Computed values

According to HSE06 hybrid DFT, a two-dimensional crystal of In₄TeSe₂S has a theoretical VBM–CBM gap of 2.42 eV.
According to DFT (PBEsol), a two-dimensional crystal of HfTiS₂Se₂ (both in-plane lattice constants changed by +2%) has a work function φ of 5.57 eV.
According to DFT (PBEsol), Mg₂SnSiO₆ in R3 (-3% uniaxial strain parallel to [0001]) has an average electron effective mass of 0.38 m₀.
According to DFT-LDA, Pb2CGe in P3m1 (remark: without LO-TO splitting) has a maximum zone-center phonon frequency (no LO-TO splitting) of 480 cm-1.
According to DFT (PBEsol), CaCu5-type LaNi₅ in P6/mmm (+1% biaxial strain parallel to (0001), zero out-of-plane strain) has an average nearest-neighbor distance ⟨dNN⟩ of 2.500 angstrom, a d_min(La–first shell) of 2.866 angstrom and a distance from La to its farthest first-shell neighbor of 3.162 angstrom.
According to HSE06@PBE, a two-dimensional crystal of WTe₂ (uniaxial strain εyy = +1.6%, y in-plane and ⊥ shortest lattice vector) has a theoretical VBM–CBM gap of 1.57 eV.
At the EAM (force field) level, AlCu in Pm-3m (at 4 GPa) shows a cell volume per atom of 11.3 Å³/atom. In the lab, AlCu (C2/m) at ambient pressure shows a volume of 14.03 Å³/atom (diffraction).
According to DFT (PBE), Cr₂HF in P-4m2 (at 1.5 GPa) (remark: not the ground state) has a DOS near EF (about ±0.2 eV) of 1.139 states/eV per atom, a Fermi-surface average of vF of 1.541 10⁵ m/s, a spin polarisation near the Fermi level of 62.57 % and a largest local spin magnetic moment μ_spin of 2.378 Bohr magnetons.